Computed values

| compound | space group | case | theory | remark | result | measured |
|---|---|---|---|---|---|---|
| ordered MoS1.25Se0.75 | P3m1, trigonal | - | optB88-vdW | - | computed energy gap 0.47 eV | - |
| HfWN2 | P3m1, trigonal | - | GGA-PBE | - | density of states within about 0.2 eV of the Fermi energy 0.253 states/eV per atom; average Fermi velocity 2.323 10⁵ m/s | - |
| ordered Mg0.5Hg0.5Se0.5Te0.5 | R3m, rhombohedral | - | HSE | - | computed energy gap 0.90 eV | - |
| TaW3S7Se | P3m1, trigonal | - | optB86b-vdW | doubtful: it includes the strain energy of another functional's geometry | heat of formation -0.97 eV atom⁻¹ | - |
| Mg2GeZnS4 | P4mm, tetragonal | [100], [001] shear strain component = +1.5% | r²SCAN | doubtful: the cells may differ in a second way, such as a distortion that only some of them made, so their differences needn't come from the stated change | density of states within about 0.2 eV of the Fermi energy 0.027 states/eV per atom; strain energy -1.199 meV/atom | - |
| Ge3Si3N8 | R3 | -0.75% uniaxial strain along [0001] | GGA-PBE | - | lattice parameter along the a axis 9.454 Å; length of lattice vector c 5.753 Å; calculated density 4.634 g cm⁻³; mean distance to the closest neighbouring atom 1.773 Å; minimum first-shell coordination distance d_min of Si 1.738 Å; longest Si bond length in the first coordination shell 1.800 Å | - |
| NbSiC2 | P3m1, trigonal | - | PET-OMat-S (machine-learned potential) | - | isotropic shear modulus μ (Hill approximation) 77.35 GPa; Young's modulus (Voigt–Reuss–Hill average) 203.6 GPa; C11 331.9 GPa; C12 125.2 GPa; C13 88.57 GPa; C33 393.3 GPa | - |
| BaZrTe6 | Amm2 | -3% biaxial strain in the (001) plane | PBEsol+D3(BJ) | - | density of states within about 0.2 eV of the Fermi energy 0.316 states/eV per atom | - |
| L10 TiGa | P4/mmm | +1.2% uniaxial strain along [001] | r²SCAN | - | lowest ω_opt(Γ) (< 0 if imaginary) 197.9 cm-1 | - |
| NaCuO | I4/mmm, tetragonal | -3% uniaxial deformation along [100] | GGA-PBE | - | length of lattice vector c 4.767 Å; calculated density 3.665 g cm⁻³; mean distance to the closest neighbouring atom 2.022 Å; minimum first-shell coordination distance d_min of O 1.845 Å; longest O bond length in the first coordination shell 1.848 Å; average strain perpendicular to the loading direction 0.925 % | unstrained NaCuO (I4/mmm): a = 8.861, c = 4.666 Å (diffraction) |
| CdZnS2 | P3m1 | +2% biaxial strain in the (0001) plane | GGA-PBEsol | - | electron effective mass m* 0.14 m0 | - |
| In3Ga3AlP7 | R3m, rhombohedral | - | PBE+D3(BJ) | - | computed E_g^dir 0.671 eV | - |
| ordered Hf0.5Ti0.5O2 | P-4m2, tetragonal | - | r2SCANh | - | computed E_g^dir 3.696 eV | - |
| Pb2TiTaO6 | P4/mmm | +1% uniaxial strain along [100] | TPSS | doubtful | maximum spin magnetic moment on a single atom 0.439 μ_B | - |
| gamma-InSe | - | - | PBE+D3(BJ) | without LO-TO splitting | ω_max(Γ) 223 cm-1 | highest zone-centre phonon 227 cm⁻¹ (gamma (layered), Raman) |
| ZrTa2TiSi4 | Pmm2 | - | PBE+SOC | doubtful: the k-mesh, or the interpolation on it, may be too coarse | density of states within about 0.2 eV of the Fermi energy 0.479 states/eV per atom | - |
| wurtzite Si0.5Ge0.5 | - | +1.2% uniaxial deformation along [11-20] | LDA | - | computed energy gap 0.21 eV | Si0.5Ge0.5 (alloy, amorphous): optical gap 1.43 eV (film, hydrogenated a-Si,Ge:H, about 50 at.% Ge, magnetron sputtered, Tauc plot) |
| NbRu2Ag | Fm-3m | - | SevenNet-l3i5 (machine-learned potential) | - | heat of formation 0.10 eV atom⁻¹ | - |
| MnNi3O4 | P2/m, monoclinic | ε_biax = +2% in the (001) plane, all other strains zero | GGA-PBEsol | - | density of states within about 0.4 eV of the Fermi energy 0.420 states/eV per atom; strain energy 9.737 meV/atom; average in-plane stress (tensile positive) 8.194 GPa | - |
| AgAlSSe | Cc, monoclinic | - | PET-OMat-S (machine-learned potential) | - | heat of formation -0.69 eV atom⁻¹ | - |
| RuNiSi2 | Pmc2_1, orthorhombic | - | PET-OMat-S (machine-learned potential) | - | volume 12.9 Å³/atom | - |
| zinc-blende ZnTe | - | - | GGA-PBE | - | computed energy gap 1.07 eV | band gap 2.3 eV (bulk) |
| AlB3N4 | Pm, monoclinic | [100], [010] shear strain component = +1.8% | GGA-PBEsol | - | electron effective mass m* 0.62 m0 | - |
| CuAlS2 | P6_3/mmc, hexagonal | - | GGA-PBEsol | - | low-frequency dielectric constant 9.9 | CuAlS2 (I-42d): static permittivity 7 |